Simulation summary

Within GGA-PBE, MoTi2TaCN3 (space group P3m1) is found to have a volume of 10.4 Å³/atom.
Within GLLB-SC, Si3GeO8 (space group Pmmm) (+1.5% uniaxial deformation along [100], cell otherwise fixed) is found to have a hole mass (harmonic mean over directions) of 1.516 m_e.
Within GGA-PBE, Mg2AsCl (space group P3m1) (+2.4% biaxial strain in the (0001) plane, other dimensions held) is found to have an energy relative to the unstrained cell of 7.922 meV/atom and a mean in-plane stress, positive in tension of 2.372 GPa.
Within GGA-PBE, tetragonal ZrOS (ε_[110] = -1%, uniaxial) (remark: without LO-TO splitting) is found to have a highest zone-center phonon frequency of 564 cm-1.
Within MACE-MPA-0 (machine-learned potential), α-LiAlO2 (space group R-3m) is found to have a lowest optical phonon at the zone centre (negative if imaginary) of 247.8 cm⁻¹.
A sheet of CaZnCl4 was studied in rSCAN, where its ionization energy equals 8.36 eV.
Within DFT-LDA, TiVO4 (space group P21/c) (+1% biaxial strain in the (001) plane) (remark: doubtful) is found to have a density of states within about 0.4 eV of the Fermi level of 0.460 states/eV per atom and a spin polarisation near the Fermi level of 58.56 %.
An ultrathin sheet of HgSnSeTe (biaxial in-plane strain ε = +0.75%) was studied in GGA-PBE (remark: doubtful), where its electron affinity equals 4.52 eV.
Within GW (G0W0@PBE), Sn4SSe3 (space group Pm) is found to have a calculated band gap of 0.90 eV. When Sn4SSe3 (alloy, Pnma) is measured, the band gap is 0.99 eV (77 K).
WSnSe4 (space group P2/m) (P = 2 GPa) was studied in rev-vdW-DF2, where its density of states within about 0.2 eV of the Fermi level equals 0.394 states/eV per atom.
GaInNSb (space group P3m1) (ε_biax = -3% in the (0001) plane) was studied in DFT-LDA, where its density of states within about 0.2 eV of the Fermi level equals 0.276 states/eV per atom and its mean in-plane stress, positive in tension equals -4.094 GPa.
TiVSi (space group F-43m) was studied in MACE-MPA-0 (machine-learned potential), where its formation energy equals 0.34 eV/atom.
Al2NP (space group R3m) (+1.2% biaxial strain in the (0001) plane) was studied in DFT-LDA, where its energy relative to the unstrained cell equals 2.683 meV/atom and its mean in-plane stress, positive in tension equals 2.608 GPa.
Ga2CdTe4 (space group I-4) (keeping the CdIn2Te4 lattice) was studied in GGA-PBE, where its lowest optical phonon at the zone centre (negative if imaginary) equals 49.00 cm⁻¹.
Within GGA-PBEsol, MoWO6 (space group P4mm) (ε_biax = +1% in the (001) plane) is found to have a volume of 14.1 Å³/atom.
Within DFT-LDA, Ru2PtNi (space group P3m1) (-1.5% biaxial strain in the (0001) plane, other dimensions held) is found to have a mean Fermi velocity of 3.286 10⁵ m/s.
Within GGA-PBEsol, GeSe2 (space group I-42d) (remark: without LO-TO splitting) is found to have a highest zone-center phonon frequency of 283 cm-1.
Within GGA-PBEsol, Sn2La (space group Cmce) is found to have a density of 7.327 g/cm³, a mean distance to the nearest neighbour of 3.145 Å, a lattice constant a of 6.383 Å, a lattice constant b of 6.489 Å, a lattice constant c of 16.47 Å and a mean distance from the Sn site to its first shell of neighbours of 3.345 Å.
Within GGA-PBE, Ni9Al2Ge (space group P-3m1) is found to have a calculated band gap of 0.00 eV.
Within PET-OMAD-S (machine-learned potential), BaCsClI2 (space group Pmmm) (remark: without LO-TO splitting) is found to have a highest zone-center phonon frequency of 232 cm-1.
AuCoAsO4 (space group P21/c) was studied in PBE+U, where its volume equals 17.0 Å³/atom.
Within GGA-PBEsol, alpha-quartz GeO2 (space group P3221) (remark: doubtful) is found to have a hole mass (harmonic mean over directions) of 5.210 m_e.
Within PET-OMat-S (machine-learned potential), CsCl-type RuAl is found to have a shear modulus (Hill average) of 95.86 GPa, a Young's modulus (Hill average) of 247.1 GPa, an elastic constant C11 of 282.3 GPa, an elastic constant C12 of 151.2 GPa, an elastic constant C44 of 123.6 GPa and a Poisson's ratio (Hill average) of 0.289. In experiments on it, the shear modulus is 106 GPa (polycrystal, experimental column of Table 8), the Young's modulus is 267 GPa (B2) and the Poisson's ratio is 0.28 (polycrystal, experimental column of Table 8).
Within non-SCC DFTB (tight binding), SiO2 (space group P3121) (P = 5 GPa) is found to have a volume of 10.8 Å³/atom. In the lab, SiO2 (P3221) at ambient pressure shows a volume of 13.03 Å³/atom (diffraction).